Calculated properties

Q: What does DFT (LDA) give for Co3Pt2Cu3Al8 intermetallic (space group Pmm2, #25) (remark: doubtful: the smearing may have much effect on the result)?
A: The DOS spin polarization near EF is 0.32 % and the largest local magnetic moment (spin contribution) is 0.134 Bohr magnetons.

Q: What does DFT-r2SCAN give for a free-standing 2D crystal of SnSeTe (in-plane strain: +3.6%, biaxial)?
A: The mean in-plane 2D stress (positive = tensile) is 2.241 N/m.

Task: estimate the DFT-PBEsol result for VTaCN (space group P3m1, #156) ((10-10)-plane biaxial strain: +1.5%).
Answer: average volume per atom 10.1 Å3/atom

Q: What does PBE+U give for bismuth chromite (space group R32, #155) (under uniaxial strain of -2% in the [0001] direction)?
A: The largest local magnetic moment (spin contribution) is 2.945 Bohr magnetons.
In experiments on unstrained BiCrO3 (C2/c), the ordered moment is 2.55 μB (for Cr, by neutron diffraction).

Q: What does MACE-MPA-0 (machine-learned potential) give for VAlAs2Br2 (space group I-4m2, #119) ((001)-plane biaxial strain: +3%)?
A: The strain energy is 14.51 meV/atom and the average in-plane stress (σxx + σyy)/2 (tensile > 0) is 3.111 GPa.

Q: What does DFT-r2SCAN give for YbSnWO6 (space group P4mm) (at 6 GPa)?
A: The average volume per atom is 13.0 Å3/atom.

Task: estimate the DFT-PBE result for fluorite-type LaH2 (space group Fm-3m).
Answer: compression modulus 62 GPa
In experiments on LaH2 (Fm-3m), the bulk modulus is 66.7 GPa (at room temperature, by high-pressure x-ray diffraction).

Q: What does DFT-PBEsol give for vanadium germanide (V3Ge) (space group Pm-3m, #221)?
A: The average volume per atom is 13.2 Å3/atom.
As measured, V3Ge (Pm-3n) has a volume of 13.55 Å³/atom (diffraction).

Task: estimate the DFT-PBE result for magnesium tin zinc oxide (MgSnZn2O4) (space group P-42m, #111) (12 GPa).
Answer: relative change in volume ΔV/V0 -8.930 %

Q: What does DFT-PBEsol give for lead copper hydride (PbCuH4) (space group P4/mmm, #123)?
A: The average volume per atom is 9.6 Å3/atom.

Q: What does PET-OMAD-S (machine-learned potential) give for indium gallium nitride (InGa5N6) (space group P3m1, #156)?
A: The enthalpy of formation is -0.47 eV atom⁻¹.

Task: estimate the DFT-PBE result for lutetium trifluoride (space group P-3m1, #164) (under uniaxial strain of -2.4% in the [0001] direction) (remark: doubtful; without LO-TO splitting).
Answer: highest-frequency Γ mode without LO–TO splitting 491 1/cm
As measured, unstrained LuF3 (Pnma) has a highest zone-centre phonon of 528 cm⁻¹ (295 K, polarized Raman).

Q: What does DFT-PBEsol give for magnesium zinc oxide (Mg5ZnO6) (space group Cmmm, #65) (2.5 GPa)?
A: The theoretical energy band gap is 2.82 eV.

Task: estimate the WC result for barium hafnium lead oxide (Ba2HfPbO6) (space group P4/mmm, #123) (remark: doubtful).
Answer: directionally averaged hole effective mass (harmonic mean) 1.171 mₑ

Task: estimate the PET-OMat-S (machine-learned potential) result for TiCo intermetallic (space group Pm-3m, #221) (remark: not the ground state).
Answer: energy difference ΔE with respect to the P-6m2 phase -345.7 meV/atom

Task: estimate the MACE-MPA-0 (machine-learned potential) result for platinum titanium silicide (Pt4TiSi3) (space group Pm, #6) ((010)-plane biaxial strain: -0.8%).
Answer: strain energy 0.498 meV/atom and average in-plane stress (σxx + σyy)/2 (tensile > 0) -0.640 GPa

Task: estimate the DFT-r2SCAN result for AlGa5P5As (space group Cm, #8).
Answer: directionally averaged hole effective mass (harmonic mean) 0.254 mₑ

Task: estimate the HSE06@PBE result for magnesium cadmium zinc selenide (MgCd2ZnSe4) (space group Imm2, #44).
Answer: theoretical energy band gap 1.88 eV

Q: What does PBE+D3(BJ) give for Al4TeSeS2 (space group P3m1) (+0.5% biaxial strain in the (0001) plane)?
A: The lowest ω_opt(Γ) (< 0 if imaginary) is 25.13 1/cm.

Task: estimate the AM05 result for barium strontium zirconium oxide (BaSr2Zr3O9) (space group P-3m1, #164) (remark: without LO-TO splitting).
Answer: highest-frequency Γ mode without LO–TO splitting 818 1/cm

Q: What does DFT-r2SCAN give for thorium titanate (space group C2/c, #15) (uniaxial ε_[010] = +1%, ε⊥ = 0)?
A: The theoretical smallest valence-to-conduction band gap at the same k-point is 3.786 eV.

Task: estimate the DFT (LDA) result for Sr2CP2Cl2 (space group C2/m, #12).
Answer: average volume per atom 25.2 Å3/atom

Q: What does DFT-PBE give for alpha-titanium ((0001)-plane biaxial strain: +1.5%)?
A: The average volume per atom is 17.7 Å3/atom.
When unstrained Ti (P63/mmc) is measured, the volume is 17.66 Å³/atom (diffraction).

Task: estimate the DFT-PBEsol result for indium aluminum antimonide (InAlSb2) (space group P3m1, #156) (at the lattice parameters of GaAlSb2).
Answer: lowest ω_opt(Γ) (< 0 if imaginary) 13.58 1/cm

Task: estimate the DFT-PBEsol result for tantalum niobium oxide (TaNbO5) (space group P21/m, #11) ((001)-plane biaxial strain: +1.2%).
Answer: average volume per atom 14.0 Å3/atom

Task: estimate the rSCAN result for selenium(II) iodide (space group P42/mnm, #136).
Answer: directionally averaged hole effective mass (harmonic mean) 1.327 mₑ

Q: What does GFN1-xTB (tight binding) give for GeSi4C4Sn (space group P3m1, #156) ((10-10)-plane biaxial strain: +2%)?
A: The theoretical energy band gap is 0.00 eV.

Task: estimate the DFT-PBEsol result for barium titanium tantalum oxide (Ba2TiTaO6) (space group P4/mmm, #123) ((001)-plane biaxial strain: -0.5%).
Answer: average volume per atom 13.0 Å3/atom

Task: estimate the DFT-r2SCAN result for Zr2HfGeO8 (space group Amm2, #38).
Answer: average volume per atom 11.0 Å3/atom

Task: estimate the revPBE result for a free-standing 2D crystal of GeBi2Te4 (in-plane strain: +1.5%, biaxial).
Answer: strain energy 2.991 meV/atom and mean in-plane 2D stress (positive = tensile) 1.344 N/m

Q: What does DFT-PBE give for B1 lead sulphide (under uniaxial strain of +0.75% in the [001] direction)?
A: The theoretical energy band gap is 0.33 eV.
As measured, unstrained PbS (Fm-3m) has a band gap of 0.41 eV (bulk).

Task: estimate the BLYP result for Ni3CoGeSi3 (space group Pm, #6).
Answer: enthalpy of formation -0.24 eV atom⁻¹